r²SCAN predicts that Hf3AuN [Pm-3m] has an atomic volume of 17 A^3/atom.

PBEsol predicts that Sr3GeO [Pnma] (at 2 GPa) has an atomic volume of 24 A^3/atom. When Sr3GeO (Pnma) at ambient pressure is measured, the volume is 25.73 Å³/atom (diffraction).

r²SCAN predicts that Fe6AlSnC2 [Fm-3m] has an atomic volume of 11 A^3/atom.

PBEsol predicts that In4NP2As [I-42m] has an atomic volume of 23 A^3/atom.

HISS+SOC predicts that ScAsS4 [I-4] has an atomic volume of 26 A^3/atom.

r²SCAN+rVV10 predicts that Au2CuSb4 [R-3m] has an atomic volume of 23 A^3/atom.

BEEF-vdW predicts that CoTi2Se4 [C2/m] (remark: doubtful) has an atomic volume of 19 A^3/atom.

MACE-MPA-0 (machine-learned potential) predicts that Nb5CN4 [R-3m] has an atomic volume of 11 A^3/atom.

BLYP gives Mg4Zn3O7 [R3m] an atomic volume of 10 A^3/atom.

LDA predicts that L12 lanthanum tristannide [Pm-3m] has an atomic volume of 26 A^3/atom. Measurements on it find a volume of 27.17 Å³/atom (diffraction).

PBEsol gives CdSnBr6 [R-3] an atomic volume of 29 A^3/atom.

rev-vdW-DF2 predicts that ZrSnSe2Te2 [P-3m1] (-1.5% biaxial strain in the (0001) plane) has an atomic volume of 28 A^3/atom.